ThOS in P4/nmm, on the r2SCAN structure by DD-r2SCANH with spin-orbit coupling => computed band gap E_g 2.30 eV; vs experiment: optical gap = 2.22 eV (at an unstated temperature, by optical absorption, on a single crystal)